Formula  Symmetry  Case  Method  Result  observed
orthorhombic Ga₃PSe₃  Pmn2₁  -  HSE06 hybrid DFT  calculated minimum direct band gap 1.65 eV; calculated electronic band gap Eg with SOC included 1.65 eV  -
monoclinic SrLaMgNbO₆  Pc  spin polarisation off  r2SCAN meta-GGA  calculated minimum direct band gap 4.07 eV  -
monoclinic thorium titanate (ThTi₂O₆)  C2/m  -  HSE06 hybrid DFT  calculated minimum direct band gap 4.95 eV; calculated electronic band gap Eg with SOC included 4.61 eV  -
orthorhombic CaPb₃Se₄  Cmmm  -  HSE06 hybrid DFT  calculated minimum direct band gap 1.00 eV  -
tetragonal RbGa₃  I4̄m2  -  HSE06 hybrid DFT  calculated minimum direct band gap 0.78 eV; calculated electronic band gap Eg with SOC included 0.55 eV  -
Rb2NiF4  I4/mmm  -  HSE06 hybrid DFT  calculated minimum direct band gap 6.30 eV  -
glaserite-type K₃ScV₂O₈  -  -  HSE06 hybrid DFT  calculated minimum direct band gap 4.80 eV  -
ScInTe3  R3m  -  r2SCAN+rVV10  calculated minimum direct band gap 0.87 eV  -
rhombohedral BiSc₃O₆  R3̄  -  HSE06 hybrid DFT  calculated minimum direct band gap 3.72 eV; calculated electronic band gap Eg with SOC included 3.27 eV  -
orthorhombic CdInBr₃  Pnma  -  HSE06 hybrid DFT  calculated minimum direct band gap 2.91 eV  -
rhombohedral bismuth triselenide  R3̄m  -  HSE06 hybrid DFT  calculated minimum direct band gap 1.03 eV; calculated electronic band gap Eg with SOC included 0.34 eV  band gap 0.3 eV (298 K), band gap 0.3 eV (quintuple-layer structure, ARPES)
orthorhombic Mn(BF₄)F  Pnma  -  r2SCAN+U  calculated minimum direct band gap 5.05 eV  -